DFT results

revTPSS gives wurtzite InN [P63mc] a calculated band gap Eg of 0.00 eV. As measured, InN (P63mc) has a band gap of 0.67 eV.
PBE predicts that In₅PAs₂Sb₂ [R3m] (-1.5% (0001) biaxial strain) has a calculated band gap Eg of 0.00 eV.
r2SCAN predicts that TiSiC₂ [P3m1] (-0.8% [11̄00] uniaxial strain) has a calculated band gap Eg of 1.13 eV.
HSEsol predicts that Sn₃SSe₅ [P3m1] (-3% [0001] uniaxial strain) has a calculated band gap Eg of 0.88 eV. In experiments on unstrained Sn3SSe5 (alloy, P-3m1), the optical gap is 1.41 eV (300 K, piezoreflectance).
WC predicts that KNaSbNbO6 [F-43m] has a calculated band gap Eg of 2.24 eV.
PBEsol0 gives ordered Ga₀.₅Al₀.₅Sb [P3m1] a calculated band gap Eg of 1.26 eV.
revPBE gives H₂HfWO₆ [R3̄] a calculated band gap Eg of 2.17 eV.
WC predicts that TiGeO₄ [Pmmm] has a calculated band gap Eg of 1.25 eV.
PBE0@PBE gives defect chalcopyrite HgGa2Se4 [I-4] (-2% biaxial strain in the (001) plane) a calculated band gap Eg of 2.47 eV. In experiments on unstrained HgGa2Se4 (I-4), the band gap is 1.95 eV (single crystal, photoelectric measurements).
PBE0@PBE gives KLaSn₂O₆ [P4/mmm] a calculated band gap Eg of 3.87 eV.
TPSS predicts that GeSi₂C₂Sn [Imm2] (+0.75% (010) biaxial strain) has a calculated band gap Eg of 0.00 eV.
PBEsol predicts that CrTi₆C₄Ge [P6̄m2] has a calculated band gap Eg of 0.00 eV.
r²SCAN+rVV10 gives ZrS2 [P-3m1] (on the lattice of TiS2) a calculated band gap Eg of 0.19 eV. As measured, unstrained ZrS2 (C6, P-3m1) has a band gap of 1.68 eV (indirect).
PBE+U predicts that HfSnSi₂O₈ [Immm] has a calculated band gap Eg of 2.62 eV.
GFN1-xTB (tight binding) predicts that AlB₅P₆ [P6̄2m] (at 4 GPa) has a calculated band gap Eg of 0.00 eV.
GW (G₀W₀@PBE) predicts that RbGeI3 [Pm-3m] has a calculated band gap Eg of 1.06 eV.
B3LYP gives SnSi₂Ge₃ [Cc] a calculated band gap Eg of 1.37 eV.
mBJ gives ilmenite-type MnSnO₃ ((0001)-plane biaxial strain: +3%, cell clamped out of plane) a calculated band gap Eg of 1.59 eV.
PBE predicts that Mg2AgCd [Fm-3m] (at 8 GPa) has a calculated band gap Eg of 0.00 eV.
r²SCAN+rVV10 predicts that PbBr2 [Cmce] (+1% biaxial strain in the (001) plane, other dimensions held) has a calculated band gap Eg of 2.85 eV. Experiment gives unstrained PbBr2 (Pnma) an optical gap of 3.93 eV (8 K, two-photon excitation spectroscopy).
PBE gives Hf₃Ge₂ [P4/mbm] (-3% (110) biaxial strain) a calculated band gap Eg of 0.00 eV. Experimentally, unstrained Hf3Ge2 (P4/mbm) has a band gap of 0 eV (metallic, no gap).
PBE gives TaNbO₅ [Pmn2₁] (-0.75% (010) biaxial strain) a calculated band gap Eg of 2.12 eV.
TPSS gives La₂FeAlO₆ [R3̄] a calculated band gap Eg of 0.00 eV.
PBE predicts that Co₁₀NiPd [P3m1] has a calculated band gap Eg of 0.00 eV.